Simulation summary

With RPBE, we obtain for AgY6Zn in P-6m2 a computed E_gap of 0.00 eV. Calculations on InGd2 in P6_3/mmc with MACE-MPA-0 (machine-learned potential) yield a V/N of 28.9 Å3/atom. Experiment gives it a volume of 28.57 Å³/atom (diffraction). With PBEsol, we obtain for AlGaIn2O6 in Cm a lattice constant a of 12.28 angstrom, a b of 3.194 angstrom, a c-axis lattice parameter of 5.943 angstrom, a density of 6.062 g/cc, a nearest-neighbor distance averaged over all atoms of 1.914 angstrom and an interaxial angle β in the conventional cell of 96.93 °. With AM05+SOC, we obtain for VNi2Si in Fm-3m a DOS within ~0.2 eV of E_F of 0.849 states/eV per atom and a Fermi-surface average of v_F of 2.812 10⁵ m/s. Calculations on Co3LaB4O12 in R32 ((0001) biaxial strain, ε = +2%) with SevenNet-l3i5 (machine-learned potential) yield a V/N of 10.5 Å3/atom. With GFN1-xTB (tight binding), we obtain for MoNb3S8 in Pmm2 (+2% strain applied along the [001] axis) (remark: doubtful: it relaxed to a cell whose proportions differ from the given one's by over 8%) a DOS within ~0.4 eV of E_F of 0.718 states/eV per atom, a total energy per atom referenced to zero strain of 2.022 meV atom⁻¹ and a uniaxial stress (tension positive) of 1.854 GPa. Calculations on SnSiO4 in Pc with PBEsol yield a K_0 of 35 GPa. With PET-OMat-S+D3(BJ) (machine-learned potential), we obtain for Hg7S5Se2 in R3m a K_0 of 53 GPa. With PBEsol, we obtain for HZO (HfZrO4) in P-4m2 (+3% strain applied along the [001] axis) an average high-frequency dielectric constant of 5.200, a directionally averaged long-wavelength refractive index of 2.280 and an optical birefringence (extraordinary minus ordinary) of -0.135. Calculations on a sheet of TaNbSe2S2I4 (+0.75% uniaxial strain in its plane, at right angles to a shortest lattice vector) with PBEsol yield an IP of 5.08 eV. Calculations on Pt3Pd3GeSi2 in Amm2 (+1.2% biaxial strain in the (001) plane) with PBEsol yield a lattice constant a of 3.529 angstrom, a b of 11.45 angstrom, a c-axis lattice parameter of 6.470 angstrom, a density of 13.13 g/cc, a nearest-neighbor distance averaged over all atoms of 2.457 angstrom and a shortest center-to-vertex distance in the Pd coordination polyhedron of 2.379 angstrom. Calculations on a freestanding sheet of WTeSe with r²SCAN+rVV10 yield a CBM depth below vacuum of 3.67 eV. Calculations on ZnCu3 in R-3m with PET-OMat-S (machine-learned potential) yield a V/N of 12.4 Å3/atom. With TPSS, we obtain for NaCl-type strontium sulphide (under 1.5 GPa) a computed E_gap of 2.56 eV. In experiments on SrS (Fm-3m) at ambient pressure, the band gap is 4.32 eV (an indirect gap, at an unstated temperature). Calculations on table salt (NaCl) in Fm-3m (with the lattice vectors of NaBr) with GW (G0W0 from PBE) yield a computed min. direct gap of 7.501 eV. Experiment gives unstrained NaCl (NaCl structure, Fm-3m) a band gap of 8.6 eV. Calculations on dicesium trisulfide (Cs2S3) in Cmc2_1 (with the lattice vectors of Cs2Se3) with r2SCAN (remark: doubtful) yield a directionally averaged hole effective mass (harmonic mean) of 6.676 m0. Calculations on Al2CoRu in P4/mmm (P4/mmm ordered phase, 33% dissimilar pairs) with PBEsol yield a V/N of 12.3 Å3/atom. Calculations on AlHf2B2 in Cmmm with PBEsol yield a density of 10.35 g/cc, a nearest-neighbor distance averaged over all atoms of 2.209 angstrom, a lattice constant a of 3.152 angstrom, a b of 11.74 angstrom, a c-axis lattice parameter of 3.518 angstrom and an avg. NN distance at the Hf site (6 neighbors) of 2.494 angstrom. Calculations on Ta3Zr2N5 in R-3m with MACE-MPA-0 (machine-learned potential) (remark: without LO-TO splitting) yield a highest Γ-point phonon frequency of 492 1/cm. Calculations on In2CuSn in P3m1 with PBE yield a formation energy from the elements of 0.10 eV atom⁻¹. Calculations on cubic LaAlO3 in Pm-3m (+3% uniaxial strain along [110]) with PBE+D4 yield a computed E_gap of 3.20 eV. In the lab, unstrained LaAlO3 (R-3c) shows a band gap of 5.6 eV (single crystal, optical measurement). With GLLB-SC, we obtain for Sr2HfTiO6 in Amm2 (+1.5% biaxial strain in the (001) plane) (remark: doubtful) a directionally averaged hole effective mass (harmonic mean) of 1.759 m0. Calculations on Al2Co2Ti in I4mm (+1% strain applied along the [100] axis) with PET-OMAD-S (machine-learned potential) yield a total energy per atom referenced to zero strain of 0.724 meV atom⁻¹ and a uniaxial stress (tension positive) of 1.807 GPa. Calculations on Sn4C3Ge in P-43m with r2SCAN yield a V/N of 18.9 Å3/atom.